α′-NaV2O5, pressure: 12 GPa / r²SCAN (remark: doubtful) / mean atomic volume: 10.1 Å3/atom; vs experiment: NaV2O5 (Pmmn) at ambient pressure: volume 12.12 Å³/atom (diffraction)
Na9Ga4 (Cmcm), +2% (001) biaxial strain / GGA-PBEsol (remark: doubtful) / density of states within about 0.4 eV of the Fermi energy: 0.409 states/eV per atom
MgZn4O5 (C2/m), -1.5% biaxial strain in the (001) plane, other dimensions held / r²SCAN+D4 / conduction-band effective mass: 0.26 m_0
Li3VF6 (R-3) / GGA-PBE / mean atomic volume: 10.9 Å3/atom; vs experiment: Li3VF6 (C2/c): volume 10.46 Å³/atom (diffraction)
Ag3Bi2SbTe6 (P-3m1) / r²SCAN / formation energy: -0.15 eV/atom
Sr4Mn9O17 (C2) / r²SCAN / net magnetic moment μ: 1.23 μB per atom
W4Se3Te5 (Pm), ε_biax = +1.5% in the (001) plane, all other strains zero / r²SCAN / theoretical band gap: 0.00 eV
Sr3HfTi2O9 (P4/mmm) / r²SCAN (remark: doubtful: it includes the strain energy of another functional's geometry) / formation energy: -3.55 eV/atom